Computed values

rhombohedral NiZnTi2O6 (space group No. 146), uniaxial strain ∥ [1-100]: -1% | SevenNet-0 (machine-learned potential) | mean atomic volume: 10.5 Å3/atom
orthorhombic YbSi (space group No. 63), (100) biaxial strain, ε∥ = +3%, ε⊥ = 0 | r²SCAN (remark: 4f levels left out) | computed electronic band gap: 0.00 eV
monoclinic Ag2PbO2 (space group No. 15), uniaxial strain ∥ [100]: -3% | HSE06@PBE | computed electronic band gap: 2.38 eV
MnBiSbSe4, free-standing 2D crystal | GGA-PBEsol | valence band maximum below the vacuum level: 4.85 eV
orthorhombic GeSiO4 (space group No. 65), uniaxial strain ∥ [100]: -2% | MACE-MPA-0+D3(BJ) (machine-learned potential) | E(ε) − E(0): 5.447 meV/atom | stress along the uniaxial loading direction (positive for tension): -10.14 GPa
PdSn (space group Pnma) | GGA-PBEsol | unit-cell parameter a: 6.125 Å | cell length b: 3.938 Å | unit-cell parameter c: 6.289 Å | calculated density: 9.856 g/cm3 | mean nearest-neighbor separation: 2.659 Å | minimum first-shell coordination distance d_min of Sn: 2.659 Å; vs lab value: a = 6.13 Å (oP8, on the paper's own axes)
cubic Ca3Pb (space group No. 221), uniaxial strain ∥ [001]: -1.6% | GGA-PBEsol | mean atomic volume: 30.9 Å3/atom
orthorhombic ZnPtO3 (space group No. 63), at 2 GPa | GGA-PBE | computed electronic band gap: 1.10 eV
Pb5STe4 (space group I4/mmm), at 2 GPa | GGA-PBE | me*: 0.18 m₀
rhombohedral K4PCl (space group No. 166) | r²SCAN (remark: without LO-TO splitting) | top zone-centre optical mode: 225 cm⁻¹
tetragonal RuPdZnPb (space group No. 99) | GGA-PBEsol | density of states N(E) averaged over approximately EF ± 0.2 eV: 0.431 states/eV per atom | Fermi velocity averaged over the Fermi surface: 4.786 10⁵ m/s
hexagonal GaAl2BN4 (space group No. 187), at 4 GPa | PBE+D3(BJ) | unit-cell parameter a: 3.039 Å | unit-cell parameter c: 10.92 Å | calculated density: 3.620 g/cm3 | mean nearest-neighbor separation: 1.755 Å | minimum first-shell coordination distance d_min of Al: 1.755 Å | d_max from Al to its first coordination shell: 1.755 Å
zinc-blende CdSe, uniaxial strain ∥ [001]: -1.5% | vdW-DF-C09 | mean atomic volume: 28.5 Å3/atom; vs lab value: unstrained CdSe (P63mc): volume 28.05 Å³/atom (diffraction)
Fe5Rh4Cu (space group P4/m) | MACE-MPA-0 (machine-learned potential) (remark: without LO-TO splitting) | top zone-centre optical mode: 235 cm⁻¹
bcc Fe, uniaxial strain ∥ [001]: +1.2% | GGA-PBEsol | mean atomic volume: 10.8 Å3/atom; vs lab value: unstrained Fe (Im-3m): volume 11.78 Å³/atom (diffraction)
orthorhombic AgSeVO5 (space group No. 57) | MACE-MPA-0 (machine-learned potential) | mean atomic volume: 14.4 Å3/atom
SnSSe (space group R3m) | PBE+D3(BJ) | mean atomic volume: 22.6 Å3/atom
wurtzite ZnS (space group No. 186) | DFT-LDA | modulus of rigidity (Hill average): 36.65 GPa | polycrystalline Young's modulus (Hill): 96.35 GPa | second-order elastic constant C11: 137.7 GPa | second-order elastic constant C12: 65.79 GPa | second-order elastic constant C13: 51.87 GPa; vs lab value: shear modulus 33.3 GPa (single crystal), Young's modulus 87.3 GPa (single crystal), C11 131.2 GPa, C12 60 GPa (single crystal, ultrasonic), C13 50.9 GPa
orthorhombic AgCuO (space group No. 63) | GGA-PBEsol (remark: doubtful) | unit-cell parameter c: 5.797 Å
trigonal Zn2AsBr (space group No. 156), +3% biaxial strain parallel to (11-20) | DFT-LDA | unit-cell parameter a: 4.125 Å | unit-cell parameter c: 6.864 Å | calculated density: 4.813 g/cm3 | mean nearest-neighbor separation: 2.408 Å | minimum first-shell coordination distance d_min of Br: 2.602 Å | d_max from Br to its first coordination shell: 3.122 Å
hexagonal Y3Ni13B2 (space group No. 191) | GGA-PBE | magnetic moment: 0.08 Bohr magnetons per atom; vs lab value: Y3Ni13B2 (phase not stated): saturation moment per atom 0.0139 μB (5 K, in 5 T, weak ferromagnetism)
monoclinic VTe4 (space group No. 15) | r²SCAN | density of states N(E) averaged over approximately EF ± 0.4 eV: 0.427 states/eV per atom
tetragonal W2CoNi (space group No. 123) | GGA-PBE (remark: not the ground state) | calculated density: 14.96 g/cm3 | mean nearest-neighbor separation: 2.615 Å | unit-cell parameter a: 3.191 Å | average of the 14 shortest interatomic distances from the W site: 2.784 Å
monoclinic Sn2Pt2S7Se (space group No. 8) | r2SCAN+rVV10 | me*: 0.52 m₀
MoN (space group P63/mmc) | GGA-PBEsol | unit-cell parameter a: 2.831 Å | unit-cell parameter c: 11.31 Å | calculated density: 9.307 g/cm3 | mean nearest-neighbor separation: 2.146 Å; vs lab value: MoN (phase not stated): density 9180 kg/m³
trigonal ZnIn6GeN8 (space group No. 156), shear strain of +1.12% between the [1-100] and [0001] directions | HSE | computed Eg^dir: 0.578 eV
ScNbSn2 (space group Pmn21) | GGA-PBE | ΔEf: -0.21 eV/atom
rhombohedral Mg2CaHgO4 (space group No. 160), at 5 GPa | HSE | computed Eg^dir: 2.830 eV
orthorhombic Cu2TaNbS6 (space group No. 26), uniaxial strain ∥ [010]: +0.8% | GGA-PBE | E(ε) − E(0): 0.150 meV/atom | stress along the uniaxial loading direction (positive for tension): 0.351 GPa
CdPb3O4, free-standing 2D crystal, strained +0.8% along both in-plane axes | GLLB-SC | computed Eg^dir: 3.345 eV
In2Ga2SSe3 (space group P3m1), +2% biaxial strain in the (0001) plane, other dimensions held | PBE+D3(BJ) | E(ε) − E(0): 6.013 meV/atom | half-trace of the in-plane stress tensor (compression negative): 1.768 GPa
RuNiGe4 (space group R-3m), +2% uniaxial strain along [11-20], other dimensions held | r²SCAN | computed electronic band gap: 0.00 eV